Calculated properties

crystal; space group; case; observed; functional; remark; result
Cu2LiY2; P4/mbm; -; -; PET-OMat-S (machine-learned potential); -; "VRH shear modulus G 15.09 GPa; Hill Young's modulus E_H 41.58 GPa; elastic tensor component C11 66.77 GPa; elastic tensor component C12 54.51 GPa; elastic tensor component C13 46.29 GPa; elastic tensor component C33 80.64 GPa"
ordered Ga0.75Al0.25P0.25Sb0.75; Pmm2; -; -; r²SCAN; -; "unit cell dimension a 4.220 Å; b lattice parameter 4.228 Å; c-axis lattice parameter 11.93 Å; crystallographic density D_x 4.936 g/cc; nearest-neighbor distance averaged over all atoms 2.563 Å"
Au2Cu; Fmmm; ordered I4mm structure; -; r²SCAN; doubtful: two programs disagree under PBEsol; "reflectivity at 589 nm 67.02 %; refractive index n (λ = 589 nm) 1.129; refractive index n (λ = 193 nm) 1.375"
HfPtS4; P1; -; -; r2SCAN+D3(BJ); -; electron effective mass 0.79 m_0
ordered Nb2In0.5Ga0.5C; P-6m2; (0001) biaxial strain, ε_∥ = -2.4%, ε_⊥ = 0; -; r²SCAN; -; "nearest-neighbor distance averaged over all atoms 2.343 Å; minimum distance from Ga to its nearest neighbors 2.784 Å; maximum first-shell bond length around gallium 3.084 Å"
PdAg2Cu3Sn6; P3m1; -; -; SCAN+rVV10; -; near-Fermi-level density of states (DOS, window half-width ≈ 0.4 eV) 0.346 states/eV per atom
S4Se2Sn2Ti; P-3m1; -; -; rev-vdW-DF2; doubtful: the gap is so narrow that the bands may be inverted; directionally averaged hole effective mass (harmonic mean) 0.401 m_0
CrN3Ti2; I4/mmm; -2.25% (001) biaxial strain; -; GGA-PBEsol; -; mean atomic volume 8.7 A^3/atom
Al5Fe; P-62m; ferromagnetic (0001) planes stacked antiferromagnetically; -; DFT-LDA; -; total magnetic moment per atom 0.00 Bohr magnetons per atom
MnSe4Si; C2/m; -; -; optB86b-vdW; -; total magnetic moment per atom 0.47 Bohr magnetons per atom
HfMoTe6Zr; P3m1; -; -; r2SCAN+rVV10; -; computed bandgap 0.00 eV
AgAuSnO2; C2/c; on the lattice of AgAuPbO2; -; PBE0; -; computed minimum vertical band gap 2.885 eV
AgRu; P4/mmm; -; -; AM05; -; mean atomic volume 15.0 A^3/atom
Ag2K2Se4Ti; C222; -; -; TASK; -; "absorption edge at α = 10 μm⁻¹ 2.715 eV; reflectivity at 589 nm 18.09 %; refractive index n (λ = 589 nm) 2.480; optical extinction coefficient at a wavelength of 589 nm 0.009; refractive index n (λ = 193 nm) 2.025; optical extinction coefficient at a wavelength of 193 nm 0.696"
GeMn3N2; P63/mmc; -; -; SOGGA11; -; "near-Fermi-level density of states (DOS, window half-width ≈ 0.4 eV) 0.871 states/eV per atom; spin polarization near the Fermi level -10.75 %; maximum spin magnetic moment on a single atom 2.526 μ_B"
Cu2TaW3; Cmmm; uniaxial strain ε = +3% along [010]; -; r²SCAN; -; "near-Fermi-level density of states (DOS, window half-width ≈ 0.2 eV) 0.694 states/eV per atom; strain energy 11.03 meV per atom; σ (uniaxial, tension positive) 8.036 GPa"
Au2S4W; I-42m; -; -; rev-vdW-DF2; -; bulk modulus B 31 GPa
C2H5F6N2Sb; P21/c; -; volume = 11.39 Å³/atom (143 K, diffraction); rVV10; -; mean atomic volume 11.1 A^3/atom
CuAu-ordered CuInS2; P-4m2; +1.6% biaxial strain in the (001) plane; unstrained CuInS2 (I-42d): volume = 21.04 Å³/atom (diffraction); rMS-RPBEl; -; mean atomic volume 21.9 A^3/atom
AsN5Sc6; P31m; -; -; GGA-PBEsol; -; mean atomic volume 15.4 A^3/atom
AlCu6Ti5; Immm; (010) biaxial strain, ε_∥ = +1.6%, ε_⊥ = 0; -; GGA-PBEsol; -; total magnetic moment per atom 0.31 Bohr magnetons per atom
SnAs4Se7; P-3m1; -; -; HSE; doubtful; computed bandgap 0.40 eV
ordered LiBr0.5I0.5; P4/mmm; -; -; GGA-PBEsol; doubtful; lowest ω_opt(Γ) (< 0 if imaginary) -37.57 cm^-1
CmPt2; Fd-3m; 12 GPa; -; N12; -; mean atomic volume 17.7 A^3/atom